Computed values

| Formula | Symmetry | System | Method | Remark | Result | experiment |
|---|---|---|---|---|---|---|
| SrAgSb | P6₃/mmc, no. 194 | - | r2SCAN meta-GGA | - | E_form -0.88 eV/atom | - |
| CdLaZnIn₂ | I4mm, no. 107 | - | SevenNet-0 (machine-learned potential) | - | G_VRH 13.09 GPa; VRH Young's modulus 36.43 GPa; stiffness matrix element C11 69.16 GPa; stiffness matrix element C12 44.09 GPa; stiffness matrix element C13 49.56 GPa; stiffness matrix element C33 84.25 GPa | - |
| Ti2TaW5 | C2/m | - | r2SCAN meta-GGA | - | lattice constant a 5.527 Å; cell length b 8.987 Å; lattice parameter c 5.527 Å; density ρ 15.40 g/cm3; mean nearest-neighbor separation 2.725 Å; β (conventional cell) 110.1 ° | - |
| InGa2Sb3 | I-4m2 | - | r2SCAN meta-GGA | - | atomic volume 30.9 Å³/atom | - |
| Hg5ZnS5Te | Cm | - | DFT (PBEsol) | - | E_form -0.18 eV/atom | - |
| LiLuNiSn | F-43m, no. 216 | - | MACE-MPA-0 (machine-learned potential) | without LO-TO splitting | highest phonon wavenumber at q = 0 (without LO–TO splitting) 418 cm-1 | - |
| 1T-PdSe₂ | - | - | r2SCAN meta-GGA | - | atomic volume 20.5 Å³/atom | PdSe2 (Pbca): volume 21.20 Å³/atom (diffraction) |
| LiCaBO3 | P-1 | - | r2SCAN meta-GGA | - | conduction-band effective mass 0.57 m₀ | - |
| La₂OSe₂ | Ibam, no. 72 | - | MACE-MPA-0 (machine-learned potential) | - | E_form -2.65 eV/atom | - |
| KAuICl | R3m, no. 160 | - | optPBE-vdW | doubtful: it relaxed to a cell whose proportions differ from the given one's by over 8% | E_form -1.10 eV/atom | - |
| Ca₂Rh₂Zn | Immm, no. 71 | - | OFR2 | - | near-Fermi-level density of states (DOS, window half-width ≈ 0.2 eV) 0.630 states/eV per atom | - |
| TaZr₃C₂N₂ | P-6m2, no. 187 | lattice fixed to that of TaNb₃C₂N₂ | DFT (PBEsol) | - | intrinsic resistivity at 300 K 23.4 micro-ohm cm | - |
| Au₆InSn | P-6m2, no. 187 | - | DFT (PBEsol) | without LO-TO splitting | highest phonon wavenumber at q = 0 (without LO–TO splitting) 146 cm-1 | - |
| Ca₃ZnO₄ | I4/mmm, no. 139 | - | DFT-LDA | doubtful: it includes the strain energy of another functional's geometry | E_form -2.86 eV/atom | - |
| rhombohedral graphite (C) | R-3m, no. 166 | at 3 GPa | GFN1-xTB (tight binding) | - | lowest Γ-point phonon frequency excluding acoustic modes (imaginary reported as negative) 756.5 cm-1 | - |
| KNa₂PO₃S | Cm, no. 8 | under biaxial strain of -1.5% in the (001) plane | r2SCAN meta-GGA | - | strain energy per atom 1.294 meV/atom; direction-averaged in-plane stress σip (positive for tension) -0.868 GPa | - |
| AgScI₄ | I-4, no. 82 | at 3 GPa | r2SCAN meta-GGA | - | calculated smallest direct gap 2.886 eV | - |
| LaY₃Rh₄ | Cm, no. 8 | - | DFT (PBEsol) | - | bulk modulus 99 GPa | - |
| YCoSn₂ | Cmcm, no. 63 | - | r2SCAN meta-GGA | - | near-Fermi-level density of states (DOS, window half-width ≈ 0.2 eV) 0.457 states/eV per atom | - |
| CdSiN₂ | I-42d, no. 122 | at 8 GPa | DFT (PBEsol) | without LO-TO splitting | highest phonon wavenumber at q = 0 (without LO–TO splitting) 939 cm-1 | - |
| MgZnSeS | P1, no. 1 | under biaxial strain of +1.2% in the (001) plane | DFT (PBEsol) | - | calculated smallest direct gap 1.787 eV | - |
| SiC | C2/m, no. 12 | uniaxial strain ε = -3.6% along [100] | PET-OMat-S (machine-learned potential) | without LO-TO splitting | highest phonon wavenumber at q = 0 (without LO–TO splitting) 1013 cm-1 | unstrained SiC (3-layer polytype, F-43m): highest zone-centre phonon 795 cm⁻¹ (Raman) |
| MgHf₂Ir₃ | P4/mmm, no. 123 | lattice fixed to that of MgNb₂Ir₃ | r2SCAN meta-GGA | - | mean nearest-neighbor separation 2.735 Å; average of the 12 shortest interatomic distances from the Hf site 2.829 Å | - |
| L11 PtCu | R-3m | - | optPBE-vdW | - | E_form -0.16 eV/atom | - |